Crystal, Symmetry, Case, Theory, Result, experiment
Mg2Al2Se3Te2, "P-3m1, #164", -, vdW-DF3-opt2, softest optical mode frequency at q = 0 (negative if unstable) 30.50 cm^-1, -
gray As, R-3m, -1% uniaxial strain along [11-20], rVV10, volume 23.9 A^3/atom, "unstrained As (R-3m): volume = 21.52 Å³/atom (299 K, diffraction)"